DFT results

beta-magnesium silicide, +1.5% biaxial strain parallel to (110) | HSE | mean atomic volume: 21.7 Å³/atom [measured: unstrained Mg2Si (Fm-3m): volume = 21.34 Å³/atom (diffraction)]
BaSrCl4 (P4/mmm), 1 + 1 superlattice | PET-MAD-S 1.6 (machine-learned potential) | mean atomic volume: 30.6 Å³/atom
NiIr7 (Fm-3m) | GGA-PBEsol | mean atomic volume: 13.7 Å³/atom
B2 La1 N1 Rh2 (I4/mmm, no. 139) | r²SCAN | a: 3.901 Å | c lattice constant: 9.923 Å | density ρ: 8.364 g/cm3 | average nearest-neighbor distance ⟨d$_{NN}$⟩: 1.922 Å
Al2 Cr3 Ti1 (P4/mmm, no. 123) | PET-OMat-S (machine-learned potential) | bulk modulus: 96 GPa
Cd1 Pb3 S2 Te2 (Pmmm, no. 47) | HSE | mean atomic volume: 29.4 Å³/atom
InGa2AlSb2As2 (Amm2) | GGA-PBEsol | bulk modulus: 56 GPa
CdI2-type SiS2 (P-3m1), at 4.5 GPa | HSE06+D3(BJ) | computed bandgap energy: 2.00 eV
Mg6 O5 Se1 (P31m, no. 157) | HSE (remark: doubtful: it includes the strain energy of another functional's geometry) | alloy formation enthalpy from the P63mc parent compounds MgSe and MgO: 72.97 meV/atom
Ba2 O3 Sr2 (Cmm2, no. 35) | LDA (remark: doubtful: the gap is so narrow that the bands may be inverted) | electron effective mass: 0.26 mₑ
Cl6 Hg1 Pd1 Tl2 (C2/m, no. 12) | PBEsol0 | computed bandgap energy: 3.57 eV
TiNbCu (P4/nmm) | GGA-PBEsol | lowest optical phonon frequency at Γ (imaginary shown as negative): 103.7 1/cm | ρ$_{ph}$(300 K) in the ab plane: 19.11 uOhm cm | c-axis resistivity due to electron-phonon scattering at 300 K: 48.16 uOhm cm | EPC constant λ: 0.587 | electron mean free path at 300 K: 3.628 nm
sodium aurate (C2/m, no. 12) | vdW-DF | E$_{form}$: -0.90 eV atom⁻¹
Fe2 Ni2 Tl1 (R$\bar{3}$m, no. 166) | optB86b-vdW | E$_{form}$: 0.26 eV atom⁻¹
Au1 Zn5 (P$\bar{6}$2m, no. 189), external pressure of 2.5 GPa | GGA-PBEsol (remark: without LO-TO splitting) | highest phonon wavenumber at q = 0 (without LO–TO splitting): 216 1/cm
Cu2 Te1 Y2 (P$\bar{6}$m2, no. 187) | r²SCAN | mean atomic volume: 23.2 Å³/atom